DFT-PBEsol predicts that Ba2SrIrSe6 [Fm-3m, #225] has a formation energy of -1.00 eV/atom. DFT-PBEsol predicts that Hg2Ga2S3Te [Pm, #6] has a density of states within about 0.2 eV of the Fermi level of 0.129 states/eV per atom. hybrid DFT (HSE06) predicts that CaCoC [P4/nmm, #129] has a theoretical band gap of 0.00 eV. MACE-MPA-0 (machine-learned potential) gives BaAuSn3 [I4mm] (-1% biaxial strain in the (001) plane) a volume of 29.6 Å³/atom. Experiment gives unstrained BaAuSn3 (I4mm) a volume of 27.75 Å³/atom (293 K, diffraction). DFT-PBEsol predicts that Cs2PbF2Cl4 [I4/mmm, #139] (remark: doubtful) has a hole mass (harmonic mean over directions) of 1.346 m_e. DFT-PBEsol predicts that WRu5Si4 [P4/mmm, #123] (remark: without LO-TO splitting) has a highest zone-center phonon of 467 cm-1. LAK gives CdPbAs2 [Amm2, #38] (remark: doubtful: it includes the strain energy of another functional's geometry) a formation energy of -0.03 eV/atom. r2SCAN+D3(BJ) predicts that As2S2Se [R-3m] (-0.75% biaxial strain in the (0001) plane) has a hole mass (harmonic mean over directions) of 0.434 m_e, an energy relative to the unstrained cell of 1.153 meV/atom and a mean in-plane stress, positive in tension of -1.132 GPa. DFT-PBEsol gives Ca3MgZn2N2Sb2 [Pm] a volume of 20.0 Å³/atom. DFT-PBEsol predicts that Cs2NaMnClF5 [I4mm] has a volume of 19.2 Å³/atom. hybrid DFT (HSE06) predicts that Na2AuGaF6 [C2/m, #12] has a theoretical smallest direct gap of 4.617 eV. hybrid DFT (HSE06) gives Cs2TeI6 [Fm-3m] a volume of 47.8 Å³/atom. DFT (r2SCAN) gives RhNiTi2Al4 [Imm2, #44] a density of 5.284 g/cm³, a mean distance to the nearest neighbour of 2.581 Å, a lattice constant a of 5.847 Å, a lattice constant b of 6.123 Å, a lattice constant c of 12.82 Å and a mean distance from the Ti site to its first shell of neighbours of 2.775 Å. DFT (r2SCAN) gives MgSnBi2 [I-42d, #122] (under 6 GPa pressure) a change in volume of -12.32 %. DFT-PBEsol predicts that HfNbSeTe3 [Pm, #6] (remark: doubtful: it includes the strain energy of another functional's geometry) has a formation energy of -0.70 eV/atom. DFT (r2SCAN) gives zinc-blende SiSn (under biaxial strain of +0.75% in the (111) plane) a volume of 27.5 Å³/atom. v2-sregTM gives Mn2Ni2PdCu [I4mm, #107] a density of states within about 0.4 eV of the Fermi level of 0.481 states/eV per atom, a spin polarisation near the Fermi level of -20.53 % and a largest spin moment on one atom of 3.754 μB. DFT (LDA) predicts that TaW2S6 [Cm] (-0.8% uniaxial strain along [010]) has a density of states within about 0.2 eV of the Fermi level of 0.310 states/eV per atom. hybrid DFT (HSE06) predicts that SrPtCuGa2 [P4/nmm] (remark: doubtful) has a density of states within about 0.2 eV of the Fermi level of 0.393 states/eV per atom. DFT-PBEsol gives Cu2PbTe3 [Imm2, #44] a theoretical band gap of 0.00 eV. PBEsol+DMFT predicts that BeMnTe2 [I-42d, #122] has a largest lasting moment of a d shell in the paramagnet of 4.808 μB and a largest instantaneous moment of a d shell of 4.829 μB. MACE-MPA-0 (machine-learned potential) predicts that Ta3HgN [Cmcm, #63] has a lowest optical phonon at the zone centre (negative if imaginary) of 42.15 cm⁻¹. DFT-PBEsol predicts that Sc8ZrP6 [R-3, #148] (under 1.5 GPa pressure) has a density of states within about 0.4 eV of the Fermi level of 0.469 states/eV per atom, a shear modulus (Hill average) of 44.73 GPa, a Young's modulus (Hill average) of 112.7 GPa, an elastic constant C11 of 151.6 GPa, an elastic constant C12 of 61.33 GPa and an elastic constant C13 of 60.90 GPa. r2SCAN+D4 predicts that CH7N7O4 [Pc, #7] (under biaxial strain of +2.4% in the (001) plane) has a volume of 9.2 Å³/atom. As measured, unstrained CH7N7O4 (Pc) has a volume of 9.59 Å³/atom (293 K, diffraction).